Calculated properties

KHgAs [P63/mmc], neutral point defect H(i), pure-element reservoirs, 24-atom supercell by PBEsol → formation energy 0.71 eV
CdMnTe2 [Pmn21] by PBE (remark: not the ground state) → bulk modulus 39 GPa; vs measured: Cd0.5Mn0.5Te (alloy, zincblende, F-43m): bulk modulus = 40 GPa (ultrasonic)
HfS3 [P21/m], 2D sheet, 1-layer slab by PBEsol → ionization energy 5.91 eV
NaCl-type LiI, (001) facet, thickness t = 5.9 Å by LDA → ionization energy 6.30 eV; vs measured: LiI (Fm-3m): ionisation energy = 7.3 eV (photoemission threshold)
1T-HfS2 [P-3m1], 2D sheet, 4L by LDA → ionization energy 6.47 eV
LaB2O4Cl [P-1], point defect Ge(B) (site 1 of 2), 1-in-8 replacement by PBEsol → lattice constant a 4.263 Å, lattice constant b 6.693 Å, lattice constant c 8.209 Å, mean distance from the doped site to its 3 nearest neighbours 1.815 Å, change in volume per atom 3.265 %
ordered GaAs0.2Sb0.8 [Cm], (010) facet, thickness t = 4.3 Å by r2SCAN+rVV10 → electron affinity 3.86 eV
CoFe2 [Cmmm], (010) facet, thickness t = 5.9 Å by LDA → mean distance to the nearest neighbour 2.368 Å, distance between the film's outermost nuclei 3.917 Å, shortest distance between two atoms 2.339 Å
L12 PtNi3, (111) facet, thickness t = 10.6 Å by PBE → surface energy 1.77 J/m²
Ti3Co3Ge2Si [P-6] by MACE-MPA-0 (machine-learned potential) → elastic constant C44 106.7 GPa
Mg2SiGeO6 [Cm] by PBE+D3(BJ) (remark: doubtful: it includes the strain energy of another functional's geometry) → formation energy -2.52 eV per atom
PdNi [P-6m2] by PBEsol → lattice constant a 2.652 Å, lattice constant c 4.184 Å
Ga3AlN3P [P3m1], S substituting for N (next to 1 Al and 3 Ga), 1 in 12 by MACE-MPA-0 (machine-learned potential) → substitution energy 1.26 eV
MoAs [P63/mmc], neutral As interstitial, 32-atom cell, Mo-rich by PET-MAD-S 1.6 (machine-learned potential) → formation energy 5.10 eV
RuCoGeSi [P21], (100) surface, 9.2 Å film by PBEsol → mean distance to the nearest neighbour 2.321 Å, distance between the film's outermost nuclei 8.256 Å, shortest distance between two atoms 2.266 Å
Zr2SnSiO8 [I-4m2], (100) facet, thickness t = 10.2 Å by HSE06@PBE → electron affinity 3.82 eV
GeSb2S2Te2 [R3m], 2D sheet, 1-layer slab by TPSS (remark: doubtful) → electron affinity 5.87 eV
ZnPS3 [C2/m], 2D sheet, 1-layer slab by GLLB-SC → computed band gap 3.83 eV; vs measured: bulk ZnPS3 (C2/m): band gap = 3.5 eV
Nb2CN [P3m1], (11-20) facet, thickness t = 6.5 Å by PBE → work function 3.78 eV
BiSbI6, 2D sheet by PBE → highest zone-centre vibration of the computed cell 157.6 cm⁻¹
ordered AlP0.5As0.5 [R3m], neutral point defect Va(Al) (next to 1 As and 3 P), pure-element reservoirs, 28-atom supercell by PBEsol → formation energy 4.93 eV
InBi [P4/nmm], (100) facet, thickness t = 9.8 Å by PBE (remark: doubtful: it includes the strain energy of another functional's geometry) → surface energy 0.38 J/m²
Lu2TaNbO8 [P2] by PBEsol → mean electronic relative permittivity 4.988, long-wavelength refractive index (mean over directions) 2.233
ordered Al0.6Ga0.4N [R-3m], point defect Mg(Ga), 25% Mg doping by PBE → computed widest gap near the Fermi level 1.615 eV, computed gap between filled and empty levels 0.000 eV; vs measured: Al0.6Ga0.4N (alloy, wurtzite, P63mc): band gap = 4.72 eV (film, 295 K, optical transmission)
HfTi2N3 [P-3m1], neutral point defect Ti(Hf), pure-element reservoirs, 24-atom supercell by PET-OMAD-S (machine-learned potential) → formation energy -0.07 eV
ZnAl2Se4 [I-4] by MACE-MPA-0 (machine-learned potential) → volume 24.9 Å³ per atom; vs measured: volume = 23.58 Å³/atom (diffraction)
Ca4PSbO [I4mm], (100) facet, thickness t = 9.1 Å by MACE-MPA-0 (machine-learned potential) → surface energy 0.73 J/m²
Hf4N3 [I4/mmm] by vdW-DF-cx → density of states within about 0.4 eV of the Fermi level 0.443 states/eV per atom
MgHfTiO5 [C2/m], (100) facet, thickness t = 10.0 Å by PBEsol → mean distance to the nearest neighbour 1.909 Å, distance between the film's outermost nuclei 9.449 Å, shortest distance between two atoms 1.702 Å
Si2CGe [I-42d] by MACE-MPA-0 (machine-learned potential) → elastic constant C44 55.32 GPa, Poisson's ratio (Hill average) 0.348, Vickers hardness (empirical estimate) 5.863 GPa, longitudinal speed of sound in a polycrystal 6.550 km/s, transverse speed of sound in a polycrystal 3.163 km/s, elastic Debye temperature 428.6 K
MgInAlO4 [R3m], point defect Hg(Al), 1-in-4 replacement by PBE+D3 (remark: doubtful) → net spin moment of the cell 0.132 μB, largest spin moment on one atom 0.031 μB
Sr2CaMgF8 [I4/mmm] by GW (G₀W₀@PBE) → computed band gap 9.53 eV